Simulation summary

formula	symmetry	system	measured	functional	remark	result
GeZrO₄	Cmmm	ε_[010] = +1%, uniaxial	-	PBE0@PBE	-	calculated smallest valence-to-conduction band gap at the same k-point 3.977 eV
FePS₃	C2/m	biaxially strained by -2.4% in the (001) plane	unstrained FePS3 (monoclinic layered, C2/m): ordered moment 4.52 μB (single crystal, for Fe, 2 K, single-crystal neutron diffraction)	HSE06 hybrid DFT	not the ground state	calculated smallest valence-to-conduction band gap at the same k-point 2.694 eV; largest local magnetic moment (spin contribution) 3.484 μ_B
PtRb₂S₂	Immm	biaxially strained by +1.5% in the (001) plane	-	HSE06@PBE	-	calculated smallest valence-to-conduction band gap at the same k-point 2.793 eV
Ti₂SrBaO₆	Amm2	-	Ti2SrBaO6 (alloy, Pm-3m): smallest direct gap 3.96 eV (film, optical transmittance)	HSE06 hybrid DFT	-	calculated smallest valence-to-conduction band gap at the same k-point 3.674 eV
NbLiO₃	Pna2₁	-	NbLiO3 (R3c): smallest direct gap 4.12 eV (optical absorption)	HSE06@PBE	-	calculated smallest valence-to-conduction band gap at the same k-point 5.171 eV
Mg₄SeTe₃	Pm	-	-	DFT-LDA	-	calculated smallest valence-to-conduction band gap at the same k-point 1.885 eV
AuBr	-	nanosheet	-	HSE06 hybrid DFT	-	calculated smallest valence-to-conduction band gap at the same k-point 1.476 eV
CaF₂	Fm3̄m	+1% biaxial (111) strain at constant perpendicular cell length	unstrained CaF2 (fluorite, Fm-3m): smallest direct gap 11.7 eV (single crystal, Γ15-Γ1 interband transition, above exciton peak, reflection spectra)	HSE06@PBE	-	calculated smallest valence-to-conduction band gap at the same k-point 10.01 eV
GaIn₃P₄	P4̄3m	-	In0.75Ga0.25P (P63mc): band gap 1.6 eV (nanostructure, 10 K, photoluminescence assigned to band-to-band emission)	B3LYP	-	calculated smallest valence-to-conduction band gap at the same k-point 1.769 eV
Ti₅SiN₈	F4̄3m	biaxially strained by -2% in the (001) plane	-	r2SCAN meta-GGA	-	calculated smallest valence-to-conduction band gap at the same k-point 0.631 eV
rhombohedral AlBiO₃	-	biaxially strained by -2.25% in the (0001) plane	-	HSE06@PBE	-	calculated smallest valence-to-conduction band gap at the same k-point 4.004 eV
InBCO	-	nanosheet	-	DFT (PBE)	-	calculated smallest valence-to-conduction band gap at the same k-point 0.809 eV
Sn₅Ge₃O₈	Cm	-	-	HSE06@PBE	-	calculated smallest valence-to-conduction band gap at the same k-point 2.219 eV
AlIn₃N₄	P3m1	-	-	HSE06 hybrid DFT	-	calculated smallest valence-to-conduction band gap at the same k-point 1.163 eV
cubic AlF₃	-	-	AlF3 (R-3c): band gap 11.0 eV (approximate value)	PBE0	-	calculated smallest valence-to-conduction band gap at the same k-point 11.60 eV
Al₂AsSb	R3m	biaxially strained by -1.6% in the (0001) plane	-	HSE06@PBE	-	calculated smallest valence-to-conduction band gap at the same k-point 1.046 eV